[r²SCAN+rVV10] GeBrF (space group P21/c): atomic volume = 23 A^3/atom
[r²SCAN+rVV10] PbI2 (space group Pmma): atomic volume = 43 A^3/atom; vs measured: PbI2 (R-3m): volume = 41.84 Å³/atom (diffraction)
[r2SCAN] NaZr2TiN4 (space group Cmmm): atomic volume = 11 A^3/atom
[HSE06] CuInGe2P4 (space group I-4): atomic volume = 21 A^3/atom
[r²SCAN+rVV10] InTaS2 (space group P63/mmc): atomic volume = 20 A^3/atom
[r²SCAN+rVV10] Ca3SnTe4 (space group I4/mmm): atomic volume = 32 A^3/atom
[r2SCAN] KInCl2F2 (space group Cmcm): atomic volume = 23 A^3/atom
[r²SCAN+rVV10] Ba3B2Se6 (space group R-3c): atomic volume = 30 A^3/atom
[r2SCAN] Hf3GeO8 (space group P1): atomic volume = 11 A^3/atom
[r2SCAN] BaNiN (space group P4_2/mmc): atomic volume = 19 A^3/atom; vs measured: BaNiN (Pnma): volume = 19.89 Å³/atom (diffraction)
[r2SCAN] Li2YIO6 (space group R-3): atomic volume = 12 A^3/atom
[r2SCAN] Y3RhCu (space group R3): atomic volume = 24 A^3/atom
[r²SCAN+rVV10] CsRh2Ge2 (space group I4/mmm): atomic volume = 25 A^3/atom
[r²SCAN+rVV10] Li3Pa7P6S10 (space group P1): atomic volume = 22 A^3/atom
[BEEF-vdW] RbNaH3 (space group Pm-3m): atomic volume = 19 A^3/atom
[r²SCAN+rVV10] Y2TeI2 (space group P-3m1): atomic volume = 34 A^3/atom